Within LDA, cubic Cd₃ZnSe₄ in P-43m is found to have a theoretical smallest direct gap of 0.445 eV.

Within SCAN, tetragonal Ba₃HfGeO₇ in I4mm is found to have a theoretical smallest direct gap of 3.245 eV.

scheelite-type RbReO₄ ((100) biaxial strain, ε = +3%) was studied in GW (G0W0@PBE), where its theoretical smallest direct gap equals 7.268 eV.

orthorhombic Zn₃SeTe₂ in C222 ((001) biaxial strain, ε = +0.75%) was studied in HSE, where its theoretical smallest direct gap equals 1.119 eV, its hole mass (harmonic mean over directions) equals 0.314 m_e, its energy relative to the unstrained cell equals 0.673 meV/atom and its mean in-plane stress, positive in tension equals 0.701 GPa.

Experiment gives CuCNS (rhombohedral beta-CuCNS, R3m) a smallest direct gap of 3.84 eV (film, UV-vis absorption). β-CuCNS in R3m (+1.6% uniaxial strain along [11-20], other dimensions held) was studied in HSE, where its theoretical smallest direct gap equals 3.644 eV, its hole mass (harmonic mean over directions) equals 0.699 m_e, its energy relative to the unstrained cell equals 0.680 meV/atom and its uniaxial stress, positive in tension equals 0.460 GPa.

Zr2Pt2GaBi in I-42d (+1% biaxial strain in the (110) plane) was studied in HSE, where its theoretical smallest direct gap equals 1.177 eV, its hole mass (harmonic mean over directions) equals 0.407 m_e, its energy relative to the unstrained cell equals 3.144 meV/atom and its mean in-plane stress, positive in tension equals 2.339 GPa.

Within TASK, orthorhombic CaPb₂Te₃ in Immm is found to have a theoretical smallest direct gap of 2.178 eV.

Within RS-DDH, tetragonal BaSrAu₂S₂Cl₂ in P4mm is found to have a theoretical smallest direct gap of 1.641 eV.

LuSiO in R-3m (+1.12% shear strain between [11-20] and [1-100]) was studied in B3LYP, where its theoretical smallest direct gap equals 2.133 eV, its energy relative to the unstrained cell equals 0.459 meV/atom and its shear stress equals 0.781 GPa.

monoclinic C₆H₄S₄ in P2₁/c (4.5 GPa) was studied in HISS, where its theoretical smallest direct gap equals 2.119 eV and its hole mass (harmonic mean over directions) equals 1.429 m_e.

SrCu6F8 in R-3 was studied in GW (G0W0@PBEsol), where its theoretical smallest direct gap equals 1.427 eV.

Within r2SCAN+D3(BJ)+SOC, delafossite CuInO₂ (under +1.5% shear between [1-100] and [11-20]) is found to have a theoretical smallest direct gap of 1.152 eV.